α-SnS (space group Pnma), +0.5% uniaxial strain along [001] | HSE06 hybrid DFT | calculated smallest direct gap 1.426 eV [expt.: unstrained SnS (alpha-SnS, orthorhombic Pnma): smallest direct gap = 1.3 eV (single crystal, 300 K, spectroscopic ellipsometry)]
YNbO4 (space group P-4m2) | DFT (PBE) | calculated smallest direct gap 1.970 eV [expt.: YNbO4 (C2/c): band gap = 4.4 eV (transmittance)]
orthorhombic Sn2ZrTiO6 (space group Pmm2), [001] axis strained uniaxially by +2% | HSE03 | calculated smallest direct gap 2.668 eV
trigonal W4Se5Te3 (space group P3m1) | DFT-LDA | calculated smallest direct gap 0.953 eV
tetragonal KMgP (space group P4/nmm), -3% isotropic strain within the (110) plane | GW (G0W0 from PBE) | calculated smallest direct gap 3.043 eV
orthorhombic Sn2Si5Ge7 (space group Imm2), Imm2 atomic arrangement with 48% mixed pairs | r2SCAN+rVV10 | calculated smallest direct gap 0.496 eV
wurtzite ZnS, [0001] axis strained uniaxially by +0.75% | GW (G0W0 from PBEsol) | calculated smallest direct gap 3.346 eV [expt.: unstrained ZnS (2H, P63mc): band gap = 3.91 eV (2 K, gap at Gamma)]
orthorhombic Li2HgGeO4 (space group C2221) | HSE06@PBE | calculated smallest direct gap 3.018 eV
trigonal In2AuCl3 (space group P-3m1), external pressure of 3 GPa | GW (G0W0 from PBE) | calculated smallest direct gap 1.675 eV
tetragonal Li6HgO4 (space group P42/nmc) | LDA (VWN) | calculated smallest direct gap 1.799 eV
tetragonal SiZrO4 (space group I-4m2), -1.2% isotropic strain within the (001) plane | GW (G0W0 from PBE) | calculated smallest direct gap 5.299 eV
SnP2S6, sheet, +4% biaxial strain in its plane | HSE06 hybrid DFT | calculated smallest direct gap 2.419 eV
Cd5ZnSSe5 (space group Pm), +3.6% uniaxial strain along [010] | RPBE | calculated smallest direct gap 0.660 eV
cubic SnSi7 (space group P-43m) | DFT (PBE) | calculated smallest direct gap 0.208 eV
rhombohedral ScInO3 (space group R3c) | GW (G0W0 from PBE) | calculated smallest direct gap 4.221 eV
orthorhombic HfZrO4 (space group Pmmn), +1% isotropic strain within the (001) plane | HSE06@PBE | calculated smallest direct gap 6.182 eV
tetragonal Zn5S4Se (space group I-4m2) | WC | calculated smallest direct gap 1.717 eV
orthorhombic In6Ga2Te7S (space group Amm2) | HSE06 hybrid DFT | calculated smallest direct gap 0.369 eV
orthorhombic Li2SiO3 (space group Cmc21), -2.4% isotropic strain within the (001) plane | DFT (PBEsol) | calculated smallest direct gap 5.551 eV
rhombohedral SrAl2SnO6 (space group R32) | HSE06@PBE | calculated smallest direct gap 2.099 eV
trigonal SnSi5 (space group P3m1), +1.2% isotropic strain within the (0001) plane | AM05 | calculated smallest direct gap 0.329 eV
MgCdZnO3 (space group P-3m1), +2% biaxial strain in the (11-20) plane, other dimensions held | DFT (PBE) | calculated smallest direct gap 0.839 eV
zinc blende CdS | DFT-LDA | calculated smallest direct gap 0.911 eV [expt.: band gap = 2.4 eV (sphalerite)]
trigonal ZrHf2SSe5 (space group P3m1), [0001] axis strained uniaxially by +1% | GW (G0W0 from PBE) | calculated smallest direct gap 1.946 eV
Al2PSb (space group P-4m2), +2.4% shear strain between [110] and [001] | HSE06@PBE | calculated smallest direct gap 1.201 eV
rhombohedral Li8PbO6 (space group R-3) | DFT (PBE) | calculated smallest direct gap 2.769 eV
wurtzite AlSb (space group P63mc) | GLLB-SC | calculated smallest direct gap 1.840 eV [expt.: AlSb (F-43m): smallest direct gap = 2.22 eV]
orthorhombic MgZnO2 (space group Pmn21) | GW (G0W0 from PBE) | calculated smallest direct gap 3.440 eV [expt.: MgZnO2 (alloy, P63mc): band gap = 4.5 eV (film)]
W3MoS8 (space group P-6m2), on the lattice of W3MoSe8 | PBE0@PBE | calculated smallest direct gap 2.296 eV [expt.: Mo0.25W0.75S2 (alloy, P63/mmc): band gap = 2.27 eV (1 layer, 300 K, scanning tunnelling spectroscopy)]
AlHO2, sheet | HSEsol | calculated smallest direct gap 5.159 eV
monoclinic Ge11Si (space group Cm) | HSE06 hybrid DFT | calculated smallest direct gap 0.806 eV
monoclinic Cs6ZnSnS6 (space group Cm) | PBE0@PBE | calculated smallest direct gap 3.809 eV